DFT results

Within LDA, MgCd3S2Se2 (space group R3m) (on the lattice of MgPb3S2Se2) is found to have a calculated direct gap Eg,dir of 0.351 eV.

La3AlC (space group Pm-3m) was studied in SCAN+rVV10, where its cell volume per atom equals 28.0 Å^3/atom.

Mg2OS (space group Pmmn) (-0.8% biaxial strain in the (001) plane) was studied in LDA, where its calculated E_gap equals 3.12 eV.

Within MACE-MPA-0 (machine-learned potential), GaScIn2N4 (space group Cm) (+1% biaxial strain in the (100) plane) (remark: without LO-TO splitting) is found to have an ω_max(Γ) of 542 cm^-1.

Within PBEsol, Ga7As6Sb (space group R3m) is found to have a cell volume per atom of 23.5 Å^3/atom.

Within r²SCAN, half-Heusler NbFeSb (-1% biaxial strain in the (001) plane) is found to have a cell volume per atom of 17.1 Å^3/atom.

Within GW (G0W0 from r²SCAN), GaAl3N4 (space group P-43m) is found to have a calculated direct gap Eg,dir of 4.922 eV. In the lab, Al0.75Ga0.25N (alloy, wurtzite, P63mc) shows a band gap of 5.25 eV (film, 300 K, deep-UV photoluminescence).

Within PET-MAD-S 1.6 (machine-learned potential), Ti4MoWC4 (space group Pm) (-0.75% biaxial strain in the (001) plane) is found to have a cell volume per atom of 11.5 Å^3/atom.

TiNbMoCu (space group F-43m) (-0.5% biaxial strain in the (001) plane) was studied in HSEsol, where its softest optical mode frequency at q = 0 (negative if unstable) equals 178.8 cm^-1.

Within r²SCAN, BaCu2InSn (space group I-4m2) is found to have an e-ph resistivity at 300 K (I ∥ ab) of 17.82 μΩ·cm, a ρph(300 K) along c of 42.37 μΩ·cm, a λ of 0.499 and an electronic MFP λe (T = 300 K) of 6.740 nm.

Within PET-MAD-S 1.6 (machine-learned potential), LaIn2Al2 (space group I4/mmm) is found to have a ΔEf of -0.35 eV atom⁻¹.

Y2AgAuTe (space group P-6m2) was studied in HSE06, where its cell volume per atom equals 26.7 Å^3/atom.

CaMgZn2Al (space group I-4m2) was studied in r²SCAN, where its lattice constant a equals 4.282 Å, its c lattice constant equals 11.23 Å, its ρ equals 3.583 g/cm3, its average distance from each atom to its closest neighbor equals 2.697 Å, its shortest Zn–neighbor distance in the first coordination shell equals 2.447 Å and its d_max from Zn to its first coordination shell equals 2.663 Å.

TiMnRhSn (space group F-43m) was studied in vdW-DF3-opt1, where its softest optical mode frequency at q = 0 (negative if unstable) equals 210.3 cm^-1.

Within r²SCAN, Ag2Sb (space group C2/c) (remark: without LO-TO splitting) is found to have an ω_max(Γ) of 131 cm^-1.

Mg4ZnS2Te2Se (space group Cm) was studied in r²SCAN, where its cell volume per atom equals 26.6 Å^3/atom.

ScAlTa2O8 (space group P2/m) was studied in HSE06, where its cell volume per atom equals 11.1 Å^3/atom.

Within SevenNet-l3i5 (machine-learned potential), In3TePS (space group P3m1) is found to have a compression modulus of 54 GPa.

Within PBEsol, Ta5C2Ge2Sn (space group R3m) (remark: without LO-TO splitting) is found to have an ω_max(Γ) of 719 cm^-1.

Li2MgZnAs2 (space group P-4m2) (2 + 2 superlattice) was studied in PBEsol, where its cell volume per atom equals 18.2 Å^3/atom.

GaSbS2 (space group P2/c) was studied in r²SCAN, where its average bond length from Sb to its 2 closest atoms equals 2.707 Å.

Within LDA, WMoIrPt (space group Pmmm) is found to have a DOS within ~0.2 eV of EF of 0.606 states/eV per atom and a ⟨vF⟩ of 4.922 10⁵ m/s.

Sc6SiGeC2 (space group Fm-3m) (-0.8% biaxial strain in the (001) plane) was studied in r²SCAN, where its cell volume per atom equals 17.1 Å^3/atom.

Au2AgCu (space group Cmmm) was studied in PBEsol, where its intrinsic resistivity at 300 K equals 3.1 μΩ·cm.